Q: What does r2SCAN meta-GGA give for Hf substituting for Zr in ScZrF6 in Fm-3m (1 in 4)?
A: The density of states within about 0.4 eV of the Fermi energy is 0.566 states/eV per atom.

Q: What does optPBE-vdW give for a thin (100)-oriented layer of MgHfBi (thickness ≈ 11 Å, indexed as {110} in the underlying tetragonal cell, Cd substituted for the outermost Mg)?
A: The density of states within about 0.2 eV of the Fermi energy is 0.430 states/eV per atom.

Task: estimate the r2SCAN meta-GGA result for an iron-on-germanium substitution in LiNbO3-type ZnGeO3 in R3c, #161 (substituted fraction x = 1/8).
Answer: a 5.020 Å, lattice parameter c 13.11 Å, mean dopant-site bond length (CN = 6) 1.955 Å and relative variation of the volume per atom 0.575 %

Task: estimate the r2SCAN meta-GGA result for La3Cu4P4O2 in I4/mmm.
Answer: V/N 16.9 A^3/atom

Q: What does r2SCAN meta-GGA give for the (10-10) surface of SrTe in P63/mmc (4.0 Å film)?
A: The CBM depth below vacuum is 2.53 eV.
As measured, SrTe (Fm-3m) has an electron affinity of 2.4 eV (temperature dependence of conductivity and thermionic emission).

Task: estimate the DFT (PBEsol) result for the (100) orthorhombic Ti3CoSi2 surface in Pnnm, #58 (thickness t = 12.6 Å).
Answer: density of states within about 0.2 eV of the Fermi energy 0.750 states/eV per atom, spin polarization near EF 0.11 % and largest atomic spin magnetic moment 0.762 Bohr magnetons

Task: estimate the r2SCAN meta-GGA result for a neutral Ni vacancy in SrMnNiGe2 in I-4m2 (25-atom cell).
Answer: density of states within about 0.4 eV of the Fermi energy 0.487 states/eV per atom, spin polarization near EF 20.72 %, net magnetic moment of the simulation cell (spin only) 16.69 Bohr magnetons and largest atomic spin magnetic moment 3.662 Bohr magnetons

Task: estimate the HSE06 hybrid DFT result for monoclinic SrAgAuSnS4 in C2, #5.
Answer: V/N 25.5 A^3/atom